At the r²SCAN+rVV10 level, InSn2I5 in I4/mcm shows an incompressibility of 16 GPa.

At the r²SCAN level, O8ScV2Y in I-4m2 shows a theoretical bandgap energy of 3.15 eV.

At the r²SCAN+rVV10 level, zinc cyanamide (ZnCN2) in R-3m shows a theoretical bandgap energy of 2.50 eV. In the lab, ZnCN2 (I-42d) shows a band gap of 4.32 eV (indirect gap).

At the G0W0@r²SCAN, before the exciton level, Hf7O16Sr2 in R-3 shows a one-shot GW bandgap before subtracting the exciton binding energy of 6.69 eV.

At the r²SCAN, Reuss's bound at 300 K level, Mg3MoO6 in R3 shows a bulk modulus (Reuss bound) at 300 K calculated with r²SCAN of 140.2 GPa.

According to HSE06, silver thioarsenate (Ag3AsS4) in I-42m has a theoretical bandgap energy of 1.51 eV.

According to r²SCAN+rVV10, CdCs3Te3 in C2/m has a G of 9 GPa and a Young's modulus of 22 GPa.

According to r²SCAN+rVV10, magnesium iodate (Mg(IO3)2) in P3 has an incompressibility of 42 GPa. As measured, Mg(IO3)2 (P21) has a bulk modulus of 22.2 GPa (powder, high-pressure XRD).

According to r²SCAN, the (010) surface of Nb7B6C3 in Cmmm (remark: on the second side of (010), O next to Nb, H to C and Nb) has a ΔE‡_diss(H2O*, r²SCAN) of 0.51 eV and an ETS(H2O dissociation, r²SCAN) of -0.297 eV.

At the r²SCAN+rVV10 level, Hg24RhSe32Zn7 in I-42m shows a maximum local magnetic moment of 1.45 Bohr magnetons, a magnetisation μ0M of 0.00 T, an absolute spin polarisation at the Fermi level of 0.00 % and a magnetic energy difference ΔE = E_other − EFM (lowest-energy other order) of -14 meV per magnetic atom.

According to r²SCAN+rVV10, Au2BiSb3 in R-3 has a cell volume per atom of 25.7 A^3/atom.

According to r²SCAN, LaRhH in Cmcm has a cell volume per atom of 16.6 A^3/atom.

At the r²SCAN level, a dilute Ca solute in Zr2AlC MAX phase in P63/mmc shows a Ca solution enthalpy at saturation of 1.07 eV and a volume change per Ca solute atom of 7.2 Å^3.

At the r²SCAN+rVV10 level, In15PtS8Se16 in Cm shows a G of 7 GPa and a Young's modulus of 19 GPa.

According to r²SCAN, the (210) surface of TiCuSi in Pnma (remark: on (210), N next to Ti, H to Si and Ti) has a ΔE‡_diss(NH3*, r²SCAN) of 1.24 eV and an ETS(NH3 dissociation, r²SCAN) of -0.076 eV.

According to r²SCAN+rVV10, NaCHN4·H2O in Pmma has a magnetization M of 0.00 μB per atom.